Calculated properties

[DFT-r2SCAN] Pa₂InSb in #139: highest magnetic moment on any atom = 1.08 μB, saturation magnetization = 0.32 T, magnitude of the spin polarisation P at the Fermi energy = 36 %
[DFT-HSE06] NaBaTaReO₆ in #129: highest magnetic moment on any atom = 1.32 μB, saturation magnetization = 0.00 T, E(lowest non-FM order) − E(FM) = -133 meV per magnetic atom
[DFT-r2SCAN] Ag₄CdFe₂TiO₈ in #12: highest magnetic moment on any atom = 3.90 μB, saturation magnetization = 0.00 T, E(lowest non-FM order) − E(FM) = -45.9 meV per magnetic atom
[r2SCAN+rVV10] Ru₂WO₇ in #2: highest magnetic moment on any atom = 0.99 μB, saturation magnetization = 0.21 T, magnitude of the spin polarisation P at the Fermi energy = 93 %
[DFT-r2SCAN] Ca₃Sc in #217: highest magnetic moment on any atom = 0.39 μB, saturation magnetization = 0.05 T, magnitude of the spin polarisation P at the Fermi energy = 11 %, E(lowest non-FM order) − E(FM) = 37 meV per magnetic atom
[r2SCAN+U] Ba₂Sr₆Ti₅Re₃O₂₄ in #123: highest magnetic moment on any atom = 1.09 μB, saturation magnetization = 0.00 T, magnitude of the spin polarisation P at the Fermi energy = 0.00 %, E(lowest non-FM order) − E(FM) = -347 meV per magnetic atom
[DFT-r2SCAN] MnCo₃Ga₂ in #65: highest magnetic moment on any atom = 3.36 μB, saturation magnetization = 0.00 T, magnitude of the spin polarisation P at the Fermi energy = 0.00 %, E(lowest non-FM order) − E(FM) = -28 meV per magnetic atom
[HSEsol] PbFe₂O₄ in #1: highest magnetic moment on any atom = 3.68 μB, saturation magnetization = 0.00 T, E(lowest non-FM order) − E(FM) = -320 meV per magnetic atom
[DFT-r2SCAN] MnHfN₂ in #13: highest magnetic moment on any atom = 4.08 μB, saturation magnetization = 0.00 T, E(lowest non-FM order) − E(FM) = -87 meV per magnetic atom
[DFT-r2SCAN] Zr₃PtB₃ in #1 (remark: the magnetic order is undecided): highest magnetic moment on any atom = 0.09 μB, saturation magnetization = 0.01 T, magnitude of the spin polarisation P at the Fermi energy = 2 %
[DFT-PBEsol] Re₂MnB in #63: highest magnetic moment on any atom = 0.90 μB, saturation magnetization = 0.00 T, magnitude of the spin polarisation P at the Fermi energy = 0.00 %, E(lowest non-FM order) − E(FM) = -7 meV per magnetic atom
[r2SCAN+U] Li₂CrNbV₂O₈ in #15 (remark: the magnetic order is undecided): highest magnetic moment on any atom = 2.41 μB, saturation magnetization = 0.08 T, E(lowest non-FM order) − E(FM) = -22 meV per magnetic atom
[DFT-r2SCAN] Cr₅Te₈ in #164: highest magnetic moment on any atom = 3.36 μB, saturation magnetization = 0.50 T, magnitude of the spin polarisation P at the Fermi energy = 53 %, E(lowest non-FM order) − E(FM) = 11.1 meV per magnetic atom; vs expt.: CrTe1.6 (alloy, C2/m): saturation moment per atom = 0.9231 μB (saturation magnetization)
[r2SCAN+rVV10] MnFeSnSe₃ in #2: highest magnetic moment on any atom = 4.34 μB, saturation magnetization = 0.00 T, E(lowest non-FM order) − E(FM) = -119 meV per magnetic atom
[r2SCAN+rVV10] Y₂Ni₂S₅ in #63: highest magnetic moment on any atom = 1.40 μB, saturation magnetization = 0.00 T, E(lowest non-FM order) − E(FM) = -28 meV per magnetic atom
[r2SCAN+U] Mg3NiFe2Sc2Mo4O16 in P2/m: highest magnetic moment on any atom = 3.76 μB, saturation magnetization = 0.29 T, E(lowest non-FM order) − E(FM) = -174.3 meV per magnetic atom
[DFT-r2SCAN] FeCoAg₂ in #129 (remark: the magnetic order is undecided): highest magnetic moment on any atom = 3.09 μB, saturation magnetization = 0.96 T, magnitude of the spin polarisation P at the Fermi energy = 14 %, E(lowest non-FM order) − E(FM) = 0.0 meV per magnetic atom
[DFT-r2SCAN] Ag₂TcBr₆ in #162: highest magnetic moment on any atom = 2.16 μB, saturation magnetization = 0.00 T, E(lowest non-FM order) − E(FM) = -1 meV per magnetic atom
[r2SCAN+U] Li₂FeF₄ in #111 (remark: the magnetic order is undecided): highest magnetic moment on any atom = 3.37 μB, saturation magnetization = 0.00 T, E(lowest non-FM order) − E(FM) = 0.0 meV per magnetic atom
[r2SCAN+U] ZnMnO₂ in #29: highest magnetic moment on any atom = 4.02 μB, saturation magnetization = 0.00 T, E(lowest non-FM order) − E(FM) = -74.1 meV per magnetic atom
[r2SCAN+U] BaFe₂TiO₆ in #160: highest magnetic moment on any atom = 3.92 μB, saturation magnetization = 0.12 T, E(lowest non-FM order) − E(FM) = -147 meV per magnetic atom
[r2SCAN+rVV10] NbCo₂As₃ in #62: highest magnetic moment on any atom = 0.72 μB, saturation magnetization = 0.00 T, magnitude of the spin polarisation P at the Fermi energy = 0.00 %, E(lowest non-FM order) − E(FM) = -6 meV per magnetic atom
[DFT-HSE06] NbOF in #10 (remark: the magnetic order is undecided): highest magnetic moment on any atom = 0.50 μB, saturation magnetization = 0.00 T, E(lowest non-FM order) − E(FM) = -3 meV per magnetic atom
[r2SCAN+U] O1-cobalt dioxide in #164: highest magnetic moment on any atom = 1.04 μB, saturation magnetization = 0.00 T, E(lowest non-FM order) − E(FM) = -18.4 meV per magnetic atom
[DFT-r2SCAN] HfCo₃ in #166: highest magnetic moment on any atom = 1.63 μB, saturation magnetization = 0.82 T, magnitude of the spin polarisation P at the Fermi energy = 53 %, E(lowest non-FM order) − E(FM) = 33 meV per magnetic atom; vs expt.: HfCo3 (C15, Fd-3m): saturation moment per atom = 0.09 μB
[r2SCAN+rVV10] CuNi₄Se₅ in #160 (remark: the magnetic order is undecided): highest magnetic moment on any atom = 0.55 μB, saturation magnetization = 0.00 T, magnitude of the spin polarisation P at the Fermi energy = 1 %
[DFT-r2SCAN] Cr2VO5 in P-1: highest magnetic moment on any atom = 2.42 μB, saturation magnetization = 1.02 T, E(lowest non-FM order) − E(FM) = 6 meV per magnetic atom
[DFT-r2SCAN] Co₅Pd₃ in #129: highest magnetic moment on any atom = 2.26 μB, saturation magnetization = 1.25 T, magnitude of the spin polarisation P at the Fermi energy = 71 %, E(lowest non-FM order) − E(FM) = 5 meV per magnetic atom
[DFT-r2SCAN] Ca₂AlOsO₆ in #14: highest magnetic moment on any atom = 1.32 μB, saturation magnetization = 0.00 T, E(lowest non-FM order) − E(FM) = -51 meV per magnetic atom
[r2SCAN+U] Cs₂NiFeO₄ in #17: highest magnetic moment on any atom = 3.63 μB, saturation magnetization = 0.00 T, E(lowest non-FM order) − E(FM) = -339 meV per magnetic atom
[DFT-r2SCAN] BaMn₃S₄ in #205: highest magnetic moment on any atom = 3.99 μB, saturation magnetization = 0.00 T, E(lowest non-FM order) − E(FM) = -272 meV per magnetic atom
[r2SCAN+rVV10] NdTiTe₃ in #12 (remark: 4f moments left out; the magnetic order is undecided): highest magnetic moment on any atom = 0.85 μB, saturation magnetization = 0.00 T, magnitude of the spin polarisation P at the Fermi energy = 0.00 %, E(lowest non-FM order) − E(FM) = 0.0 meV per magnetic atom